{"compound": "beta-N₄Si₃", "system": "+3.6% uniaxial strain along [1-100]", "method": "HSE06@PBE", "calculated band gap [eV]": 5.74, "observed": "unstrained N4Si3 (amorphous): band gap 5.0 eV (298 K)"}
{"compound": "Fe₂Ni₃Pt₃", "space_group": "Pmm2", "system": "+0.8% biaxial strain in the (001) plane", "method": "DFT-PBEsol", "calculated band gap [eV]": 0.00}
{"compound": "GeSn₇", "space_group": "P-43m", "method": "DFT-PBE", "calculated band gap [eV]": 0.00}
{"compound": "GeO₈Si₂Sn", "space_group": "P3", "system": "+1.6% biaxial strain in the (0001) plane", "method": "DFT-r2SCAN", "calculated band gap [eV]": 4.11}
{"compound": "C₄TaV₃", "space_group": "P-6m2", "system": "on the lattice of TaNb3C4", "method": "revPBE", "calculated band gap [eV]": 0.00}
{"compound": "SSeW", "space_group": "P-3m1", "system": "+3% biaxial strain in the (0001) plane", "method": "GFN1-xTB (tight binding)", "calculated band gap [eV]": 1.14, "observed": "SSeW (P3m1): optical gap 1.84 eV (film, 1 layer, photoluminescence band centre)"}
{"compound": "Mg2AsI", "space_group": "R3m", "method": "GW (G0W0@PBE)", "calculated band gap [eV]": 1.68}
{"compound": "HfPtS4", "space_group": "P2/m", "method": "HSE06@PBE", "calculated band gap [eV]": 1.26}
{"compound": "Al₂GaP₃", "space_group": "P3m1", "method": "DFT-PBEsol", "calculated band gap [eV]": 1.43}
{"compound": "Tl2Ga2SSe3", "space_group": "P3m1", "method": "HSE06@PBE", "remark": "doubtful: the step to a band edge, which was taken from another method's bands, may not hold here", "calculated band gap [eV]": 0.25}
{"compound": "LiNaNbO₆Ta", "space_group": "R3", "system": "+1% uniaxial strain along [1-100]", "method": "PBE0@PBE", "calculated band gap [eV]": 5.73}
{"compound": "AsGaIn₂Sb₂", "space_group": "Pmn2₁", "system": "+2.4% uniaxial strain along [100]", "method": "r²SCANh", "calculated band gap [eV]": 0.53}
{"compound": "O₅Ta₂", "space_group": "Pmm2", "system": "+3% uniaxial strain along [010]", "method": "HSE06@PBE", "calculated band gap [eV]": 3.76, "observed": "unstrained O5Ta2 (phase not stated): band gap 3.9 eV"}
{"compound": "MoSeTe", "space_group": "P-6m2", "method": "DFT (LDA)", "calculated band gap [eV]": 0.59}
{"compound": "Na3Li3Sb2", "space_group": "P3m1", "system": "on the lattice of Na3Li3As2", "method": "GW (G0W0@PBEsol)", "calculated band gap [eV]": 1.28}
{"compound": "BaCaO₆Ti₂", "space_group": "P4/mmm", "method": "HSEsol", "calculated band gap [eV]": 3.22}
{"compound": "As₄GaSc₂Y", "space_group": "Pmmm", "system": "at 5 GPa", "method": "RPBE", "calculated band gap [eV]": 0.00}
{"compound": "InTaO4", "space_group": "Cmmm", "system": "+1% biaxial strain in the (100) plane", "method": "DFT-PBE", "calculated band gap [eV]": 2.40}
{"compound": "MoTe₈W₃", "space_group": "Pm", "system": "-3.6% uniaxial strain along [100]", "method": "DFT (LDA)", "calculated band gap [eV]": 0.00}
{"compound": "SnSi9", "space_group": "I-4m2", "system": "+1% uniaxial strain along [001]", "method": "DFT-PBE", "calculated band gap [eV]": 0.31}
{"compound": "double perovskite Cl₆Cs₂NaY", "system": "at 0.5 GPa", "method": "HSE06@PBE", "calculated band gap [eV]": 6.68}
{"compound": "CaO₆PbTi₂", "space_group": "P4/mmm", "system": "on the lattice of PbCaZr2O6", "method": "DFT-r2SCAN", "calculated band gap [eV]": 1.88}
{"compound": "C₃Fe₁₇Sc₂", "space_group": "R-3m", "system": "+2.4% uniaxial strain along [0001]", "method": "DFT-PBEsol", "calculated band gap [eV]": 0.00}
{"compound": "Hf₅N₈Si", "space_group": "R-3m", "system": "at 10 GPa", "method": "DFT-PBEsol", "calculated band gap [eV]": 0.86}